According to PET-OMat-S (machine-learned potential), L12 Ni3Cr has a longitudinal wave velocity of the polycrystalline aggregate of 6.022 km s⁻¹, a transverse wave speed c_T in a polycrystalline solid of 3.375 km s⁻¹ and a Debye temperature from elastic constants of 501.3 K. At the GGA-PBEsol level, Pd5Fe (Cmmm, orthorhombic) shows a longitudinal wave velocity of the polycrystalline aggregate of 5.111 km s⁻¹, a transverse wave speed c_T in a polycrystalline solid of 2.539 km s⁻¹ and a Debye temperature from elastic constants of 350.4 K. At the PET-MAD-S 1.6 (machine-learned potential) level, Y3GeC (Pm-3m) shows a longitudinal wave velocity of the polycrystalline aggregate of 5.584 km s⁻¹, a transverse wave speed c_T in a polycrystalline solid of 3.348 km s⁻¹ and a Debye temperature from elastic constants of 392.4 K. At the MACE-MPA-0 (machine-learned potential) level, GaOsNbMg (F-43m, cubic) shows a longitudinal wave velocity of the polycrystalline aggregate of 5.202 km s⁻¹, a transverse wave speed c_T in a polycrystalline solid of 2.260 km s⁻¹ and a Debye temperature from elastic constants of 303.3 K. At the GGA-PBEsol level, MnAgSe2 (P-3m1, trigonal) shows a longitudinal wave velocity of the polycrystalline aggregate of 3.667 km s⁻¹, a transverse wave speed c_T in a polycrystalline solid of 1.390 km s⁻¹ and a Debye temperature from elastic constants of 175.5 K. At the GGA-PBEsol level, Li2Cd2In2Te5Se (P1) shows a longitudinal wave velocity of the polycrystalline aggregate of 2.974 km s⁻¹, a transverse wave speed c_T in a polycrystalline solid of 1.513 km s⁻¹ and a Debye temperature from elastic constants of 159.5 K. At the GGA-PBEsol level, BaEuH2Cl2 (Imma) shows a longitudinal wave velocity of the polycrystalline aggregate of 3.706 km s⁻¹, a transverse wave speed c_T in a polycrystalline solid of 2.080 km s⁻¹ and a Debye temperature from elastic constants of 254.1 K. According to GGA-PBEsol, CaVCrB6 (Imm2) has a longitudinal wave velocity of the polycrystalline aggregate of 10.32 km s⁻¹, a transverse wave speed c_T in a polycrystalline solid of 6.403 km s⁻¹ and a Debye temperature from elastic constants of 1001 K. According to GGA-PBEsol, AuAg5La2Ca (Amm2, orthorhombic) has a longitudinal wave velocity of the polycrystalline aggregate of 3.078 km s⁻¹, a transverse wave speed c_T in a polycrystalline solid of 1.398 km s⁻¹ and a Debye temperature from elastic constants of 164.8 K. According to GGA-PBEsol, Co2RhIr (I-4m2, tetragonal) has a longitudinal wave velocity of the polycrystalline aggregate of 5.888 km s⁻¹, a transverse wave speed c_T in a polycrystalline solid of 3.386 km s⁻¹ and a Debye temperature from elastic constants of 488.6 K. According to GGA-PBEsol, FeCr3 (R-3m, rhombohedral) has a longitudinal wave velocity of the polycrystalline aggregate of 7.322 km s⁻¹, a transverse wave speed c_T in a polycrystalline solid of 3.924 km s⁻¹ and a Debye temperature from elastic constants of 586.8 K. According to GGA-PBEsol, Mn2PAs (Pmn21, orthorhombic) has a longitudinal wave velocity of the polycrystalline aggregate of 6.782 km s⁻¹, a transverse wave speed c_T in a polycrystalline solid of 4.005 km s⁻¹ and a Debye temperature from elastic constants of 569.1 K. According to PET-OMat-S (machine-learned potential), BaMnAl3 (Pm-3m) has a longitudinal wave velocity of the polycrystalline aggregate of 5.512 km s⁻¹, a transverse wave speed c_T in a polycrystalline solid of 3.343 km s⁻¹ and a Debye temperature from elastic constants of 393.6 K. At the PET-OMat-S (machine-learned potential) level, HfZrRuCo (F-43m) shows a longitudinal wave velocity of the polycrystalline aggregate of 4.834 km s⁻¹, a transverse wave speed c_T in a polycrystalline solid of 2.438 km s⁻¹ and a Debye temperature from elastic constants of 318.1 K. According to MACE-MPA-0 (machine-learned potential), RhRuZrHf (F-43m, cubic) has a longitudinal wave velocity of the polycrystalline aggregate of 4.627 km s⁻¹, a transverse wave speed c_T in a polycrystalline solid of 2.054 km s⁻¹ and a Debye temperature from elastic constants of 265.6 K. According to r2SCAN meta-GGA, In4Sr3BaP4 (I4mm, tetragonal) has a longitudinal wave velocity of the polycrystalline aggregate of 3.887 km s⁻¹, a transverse wave speed c_T in a polycrystalline solid of 2.295 km s⁻¹ and a Debye temperature from elastic constants of 243.3 K. As measured, V (Im-3m) has a longitudinal speed of sound of 6023 m/s, or 6.023 km/s (293 K), a transverse speed of sound of 2774 m/s, or 2.774 km/s (293 K) and a Debye temperature of 399 K (compiled low-temperature limit). At the PET-OMat-S (machine-learned potential) level, V (Im-3m, cubic) shows a longitudinal wave velocity of the polycrystalline aggregate of 5.372 km s⁻¹, a transverse wave speed c_T in a polycrystalline solid of 1.371 km s⁻¹ and a Debye temperature from elastic constants of 196.0 K. According to GGA-PBEsol, Cd4S2TeSe (I-4, tetragonal) has a longitudinal wave velocity of the polycrystalline aggregate of 3.727 km s⁻¹, a transverse wave speed c_T in a polycrystalline solid of 1.719 km s⁻¹ and a Debye temperature from elastic constants of 190.4 K. At the GGA-PBEsol level, Zn2La2SiGe (C2/m, monoclinic) shows a longitudinal wave velocity of the polycrystalline aggregate of 5.025 km s⁻¹, a transverse wave speed c_T in a polycrystalline solid of 3.053 km s⁻¹ and a Debye temperature from elastic constants of 358.2 K. At the MACE-MPA-0 (machine-learned potential) level, GaBAl6N4As4 (P1, triclinic) (remark: doubtful: it relaxed to a cell whose proportions differ from the given one's by over 8%) shows a longitudinal wave velocity of the polycrystalline aggregate of 6.298 km s⁻¹, a transverse wave speed c_T in a polycrystalline solid of 3.129 km s⁻¹ and a Debye temperature from elastic constants of 421.9 K. At the GGA-PBEsol level, TaTi2Cr3P3 (Amm2) shows a longitudinal wave velocity of the polycrystalline aggregate of 7.495 km s⁻¹, a transverse wave speed c_T in a polycrystalline solid of 4.360 km s⁻¹ and a Debye temperature from elastic constants of 619.2 K. At the GGA-PBEsol level, AlScGa2O6 (R3, rhombohedral) shows a longitudinal wave velocity of the polycrystalline aggregate of 8.096 km s⁻¹, a transverse wave speed c_T in a polycrystalline solid of 4.299 km s⁻¹ and a Debye temperature from elastic constants of 665.8 K. According to PET-OMat-S (machine-learned potential), PbHf3 (Pm-3m, cubic) has a longitudinal wave velocity of the polycrystalline aggregate of 3.033 km s⁻¹, a transverse wave speed c_T in a polycrystalline solid of 1.341 km s⁻¹ and a Debye temperature from elastic constants of 159.8 K. According to GGA-PBEsol, TaV2Ir3Rh3Co3 (P-1) has a longitudinal wave velocity of the polycrystalline aggregate of 6.132 km s⁻¹, a transverse wave speed c_T in a polycrystalline solid of 3.532 km s⁻¹ and a Debye temperature from elastic constants of 498.1 K. At the GGA-PBEsol level, Cu5NiPt4 (C2/m, monoclinic) shows a longitudinal wave velocity of the polycrystalline aggregate of 4.538 km s⁻¹, a transverse wave speed c_T in a polycrystalline solid of 2.113 km s⁻¹ and a Debye temperature from elastic constants of 302.5 K. According to GGA-PBEsol, Pt2NiCoZr4 (Pm, monoclinic) has a longitudinal wave velocity of the polycrystalline aggregate of 4.613 km s⁻¹, a transverse wave speed c_T in a polycrystalline solid of 2.018 km s⁻¹ and a Debye temperature from elastic constants of 261.8 K. At the r2SCAN meta-GGA level, ZrBa6O8 (Fm-3m, cubic) shows a longitudinal wave velocity of the polycrystalline aggregate of 4.949 km s⁻¹, a transverse wave speed c_T in a polycrystalline solid of 2.740 km s⁻¹ and a Debye temperature from elastic constants of 330.3 K. According to PET-OMat-S+D3(BJ) (machine-learned potential), AlFeRuTa (F-43m, cubic) has a longitudinal wave velocity of the polycrystalline aggregate of 6.103 km s⁻¹, a transverse wave speed c_T in a polycrystalline solid of 3.471 km s⁻¹ and a Debye temperature from elastic constants of 482.0 K. At the EAM (force field) level, AgPtZrMg (F-43m, cubic) shows a longitudinal wave velocity of the polycrystalline aggregate of 4.539 km s⁻¹, a transverse wave speed c_T in a polycrystalline solid of 1.931 km s⁻¹ and a Debye temperature from elastic constants of 245.1 K. At the GFN1-xTB (tight binding) level, Ge3Sn3Si2 (Cm) shows a longitudinal wave velocity of the polycrystalline aggregate of 4.574 km s⁻¹, a transverse wave speed c_T in a polycrystalline solid of 2.255 km s⁻¹ and a Debye temperature from elastic constants of 253.2 K. At the GGA-PBEsol level, Mo2NbC3 (P-62c, hexagonal) shows a longitudinal wave velocity of the polycrystalline aggregate of 8.518 km s⁻¹, a transverse wave speed c_T in a polycrystalline solid of 4.902 km s⁻¹ and a Debye temperature from elastic constants of 739.6 K. According to GGA-PBEsol, Fe3Si4 (C2/m, monoclinic) has a longitudinal wave velocity of the polycrystalline aggregate of 7.425 km s⁻¹, a transverse wave speed c_T in a polycrystalline solid of 3.947 km s⁻¹ and a Debye temperature from elastic constants of 568.0 K.